Computed values

1. Sn2SiGe2 (R3m), at 4 GPa: PET-OMat-S (machine-learned potential) (remark: without LO-TO splitting) highest-frequency Γ mode without LO–TO splitting 378 cm^-1
2. CoPt4 (I4/m): DFT (PBEsol) (remark: without LO-TO splitting) highest-frequency Γ mode without LO–TO splitting 187 cm^-1
3. SrLaRu2Ge2 (P4mm): PET-OMAD-S (machine-learned potential) (remark: without LO-TO splitting) highest-frequency Γ mode without LO–TO splitting 247 cm^-1
4. Mg3HgZn2Te6 (P3m1): r2SCAN meta-GGA (remark: without LO-TO splitting) highest-frequency Γ mode without LO–TO splitting 287 cm^-1
5. RhCuTe4 (P2/m), at 2 GPa: HSE06 hybrid DFT (remark: without LO-TO splitting) highest-frequency Γ mode without LO–TO splitting 234 cm^-1
6. MoPt2-type VPt2 (Immm), -1.5% biaxial strain in the (010) plane: DFT (PBEsol) (remark: without LO-TO splitting) highest-frequency Γ mode without LO–TO splitting 235 cm^-1
7. In4B2As3Sb3 (P3m1), on the lattice of Ga4B2As3Sb3: r2SCAN meta-GGA (remark: without LO-TO splitting) highest-frequency Γ mode without LO–TO splitting 670 cm^-1
8. ScZrRuCo (F-43m), on the lattice of ScZrRuIr: DFT (PBEsol) (remark: without LO-TO splitting) highest-frequency Γ mode without LO–TO splitting 241 cm^-1
9. Cu2IrGa (P4/mmm): HSE03 (remark: without LO-TO splitting) highest-frequency Γ mode without LO–TO splitting 229 cm^-1
10. Zr2BiSb (R3m): PET-MAD-S 1.6 (machine-learned potential) (remark: without LO-TO splitting) highest-frequency Γ mode without LO–TO splitting 205 cm^-1
11. YSc2InN (P4/mmm), +1.5% uniaxial strain along [110]: r2SCAN meta-GGA (remark: without LO-TO splitting) highest-frequency Γ mode without LO–TO splitting 475 cm^-1
12. LiCuSc2S4 (I-42m): DFT-LDA (remark: without LO-TO splitting) highest-frequency Γ mode without LO–TO splitting 371 cm^-1
13. Ga2AlNP2 (I-4m2), -3% uniaxial strain along [001]: DFT (PBEsol) (remark: without LO-TO splitting) highest-frequency Γ mode without LO–TO splitting 508 cm^-1
14. Heusler alloy TiRu2Ge, +3.6% shear strain between [110] and [001]: r2SCAN meta-GGA (remark: without LO-TO splitting) highest-frequency Γ mode without LO–TO splitting 260 cm^-1
15. 1T-platinum disulphide, +3% biaxial strain in the (10-10) plane, other dimensions held: DFT-LDA (remark: without LO-TO splitting) highest-frequency Γ mode without LO–TO splitting 322 cm^-1 [measured: PtS2 (P-3m1): highest zone-centre phonon 343 cm⁻¹ (film, Raman)]
16. TiAl3-type TaPd3, +3.6% uniaxial strain along [100], other dimensions held: r2SCAN meta-GGA (remark: without LO-TO splitting) highest-frequency Γ mode without LO–TO splitting 196 cm^-1
17. In4N3As (Pm), on the lattice of In4N3P: PET-OMat-S (machine-learned potential) (remark: without LO-TO splitting) highest-frequency Γ mode without LO–TO splitting 515 cm^-1
18. CaMgPH (R-3m), +1% biaxial strain in the (11-20) plane: MACE-MPA-0 (machine-learned potential) (remark: without LO-TO splitting) highest-frequency Γ mode without LO–TO splitting 1081 cm^-1
19. tetragonal double perovskite barium yttrium tantalate: r2SCAN meta-GGA (remark: without LO-TO splitting) highest-frequency Γ mode without LO–TO splitting 815 cm^-1
20. epsilon-Cu3Sn (Pmmn), -2.4% biaxial strain in the (010) plane: MACE-MPA-0 (machine-learned potential) (remark: without LO-TO splitting) highest-frequency Γ mode without LO–TO splitting 216 cm^-1
21. chalcopyrite silver selenogallate (I-42d), at 1.5 GPa: MACE-MPA-0 (machine-learned potential) (remark: without LO-TO splitting) highest-frequency Γ mode without LO–TO splitting 227 cm^-1 [measured: AgGaSe2 (I-42d) at ambient pressure: highest zone-centre phonon 254.8 cm⁻¹ (Raman scattering)]
22. zinc-blende AlAs (F-43m), +0.75% biaxial strain in the (110) plane: r2SCAN meta-GGA (remark: without LO-TO splitting) highest-frequency Γ mode without LO–TO splitting 355 cm^-1 [measured: unstrained AlAs (zinc blende, F-43m): highest zone-centre phonon 363 cm⁻¹ (Raman)]
23. Pd2AgSb (Fm-3m): MACE-MPA-0 (machine-learned potential) (remark: without LO-TO splitting) highest-frequency Γ mode without LO–TO splitting 130 cm^-1
24. Ba3MgO (Pm-3m): SOGGA (remark: without LO-TO splitting) highest-frequency Γ mode without LO–TO splitting 144 cm^-1